DFT results

formula  symmetry  system  method  remark  result  lab value
Ca2N2Zn  I4/mmm  -  DFT (PBE)  -  cell volume per atom 16.3 Å³ per atom  volume 16.26 Å³/atom (diffraction)
GeO8Pb3  Immm  -  PET-OMAD-S (machine-learned potential)  -  cell volume per atom 13.0 Å³ per atom  -
bcc niobium  -  +0.75% biaxial strain in the (001) plane  DFT (PBEsol)  -  resistivity–mean free path product in the basal plane 3.879 10⁻¹⁶ Ω m²; bulk resistivity × MFP, c direction 3.802 10⁻¹⁶ Ω m²; elastic strain energy 1.375 meV/atom; average of the two in-plane principal stresses (tension taken as positive) 1.775 GPa  -
alpha′-Ag3In  -  -1% biaxial strain in the (001) plane  DFT (PBEsol)  doubtful: the k-mesh, or the interpolation on it, may be too coarse  cell volume per atom 17.8 Å³ per atom  unstrained Ag3In (Pm-3m): volume 17.79 Å³/atom (diffraction)